The neutral Se vacancy (V(Se)) in a sheet of Sn3S4Se2 (periodic cell with 36 atoms) was studied in HSE12, where its computed widest gap near the Fermi level equals 1.747 eV and its largest spin moment on one atom equals 0.071 μB. Within MACE-MPA-0 (machine-learned potential), Ca3MgIn4 (space group P4/mmm) is found to have a lowest optical phonon at the zone centre (negative if imaginary) of 46.09 cm⁻¹. Within PBEsol, a neutral V-on-Ta antisite (site 3 of 5) in Ta5VC3 (space group P3m1) (36-atom cell) is found to have a density of states within about 0.4 eV of the Fermi level of 0.380 states/eV per atom. Within r2SCAN, the (110) surface of Ca2PtPd (space group Fm-3m) (4.9 Å film) is found to have a mean distance to the nearest neighbour of 2.845 Å, a distance between the film's outermost nuclei of 2.761 Å and a shortest distance between two atoms of 2.845 Å. Within r2SCAN, a (101)-oriented Pt4Rh5Fe surface (space group P4/mmm, No. 123) (10.7 Å thin film) (remark: not the ground state; doubtful) is found to have a net moment of 0.59 μB per atom. Within optB88-vdW, Pt3Co (space group Pm-3m, No. 221) is found to have a density of states within about 0.2 eV of the Fermi level of 1.484 states/eV per atom, a mean Fermi velocity of 3.103 10⁵ m/s, a spin polarisation near the Fermi level of -41.69 % and a largest spin moment on one atom of 1.900 μB. In the lab, Pt3Co (Pm-3m) shows an ordered moment of 1.64 μB (L1_2 ordered, for Co, bulk, chemically ordered, polarized neutron scattering). FeIrCo4 (space group Pmmm) was studied in LDA (remark: not the ground state), where its net moment equals 1.10 μB per atom. Within HISS, L12-ordered PtFe3 is found to have a density of states within about 0.4 eV of the Fermi level of 0.624 states/eV per atom, a spin polarisation near the Fermi level of -72.91 % and a largest spin moment on one atom of 3.329 μB. As measured, it has an ordered moment of 2.7 μB (for Fe). Mn incorporated on the Al sublattice (Mn(Al)) in 211 MAX phase AlTi2C (25% Mn-doped) was studied in HSE06, where its density of states within about 0.4 eV of the Fermi level equals 0.313 states/eV per atom, its spin polarisation near the Fermi level equals 9.73 %, its net spin moment of the cell equals 3.247 μB and its largest spin moment on one atom equals 4.217 μB. The (110) surface of Mo2RuCu (space group P4mm) (4.5 Å film) was studied in SOGGA (remark: doubtful), where its density of states within about 0.2 eV of the Fermi level equals 0.866 states/eV per atom. Within r2SCAN, a (10-10)-oriented Ni2CoRu surface (space group R-3m, No. 166) (6.6 Å thin film) is found to have a net moment of 0.98 μB per atom. Within PBEsol, a (100)-oriented NiFe2Mn surface (space group I4/mmm, No. 139) (5.2 Å thin film) (remark: doubtful) is found to have a net moment of 1.68 μB per atom. a (100)-oriented Ni2Pt surface (space group C2/m, No. 12) (7.7 Å thin film) was studied in N12, where its net moment equals 0.59 μB per atom. Within vdW-DF3-opt2, Be incorporated on the Zn sublattice (Be(Zn)) in ilmenite-type SnZnO3 (space group R-3, No. 148) (sublattice concentration 1/8) (remark: doubtful: it includes the strain energy of another functional's geometry) is found to have a substitution energy of -1.46 eV. Within r2SCAN, the (010) surface of VNbO4 (space group Pbcn) (11.5 Å film) is found to have a net moment of 0.33 μB per atom. Se incorporated on the S sublattice (Se(S)) in spinel TiS2 (3.12% Se-doped) was studied in GFN1-xTB (tight binding), where its computed widest gap near the Fermi level equals 0.223 eV and its computed gap between filled and empty levels equals 0.223 eV. When undoped TiS2 (C6, P-3m1) is measured, the optical gap is 0.7 eV (298 K, Ti1+xS2, x near 0).